Simulation summary

Calculations on GaAl₂N₂As [P2₁, monoclinic] with PBE+D3(BJ) (remark: doubtful: it includes the strain energy of another functional's geometry) yield a ΔEf of -0.8 eV/atom. Calculations on the w-BN (112̄0) surface [P6₃mc, hexagonal] (7.6 Å film) with HSE06 yield a calculated smallest valence-to-conduction band gap at the same k-point of 5.690 eV. Experimentally, BN (hexagonal (layered), P63/mmc) has a smallest direct gap of 6.42 eV (film, 300 K, photocurrent excitation spectroscopy).